Computed values

Task: estimate the PBEsol result for BaSrAu₃ in Amm2, No. 38 (under 4 GPa pressure).
Answer: average volume per atom 25.8 Å³ per atom

Task: estimate the HSE06 result for HgGa₄As₄S in R3m, No. 160 (+1.2% (101̄0) biaxial strain).
Answer: average volume per atom 23.8 Å³ per atom

Q: What does MS-B86bl give for AsP in C2/m, No. 12 (remark: doubtful: it relaxed to a cell whose proportions differ from the given one's by over 8%)?
A: The average volume per atom is 19.8 Å³ per atom.

Task: estimate the LDA result for Cr in Im-3m.
Answer: average volume per atom 10.9 Å³ per atom
When it is measured, the volume is 11.99 Å³/atom (diffraction).

Q: What does r2SCAN+rVV10 give for NbRu₅CoAl₅ in I4̄m2, No. 119 (under 12 GPa pressure)?
A: The average volume per atom is 12.7 Å³ per atom.

Task: estimate the rVV10 result for TiSn₃SSe₇ in P3m1, No. 156 (under 2 GPa pressure).
Answer: average volume per atom 24.3 Å³ per atom

Q: What does LDA give for Hf₂CN₄ in P3̄m1, No. 164?
A: The average volume per atom is 11.8 Å³ per atom.

Q: What does HSE06 give for VRu₃ in Pm3̄m, No. 221?
A: The average volume per atom is 13.2 Å³ per atom.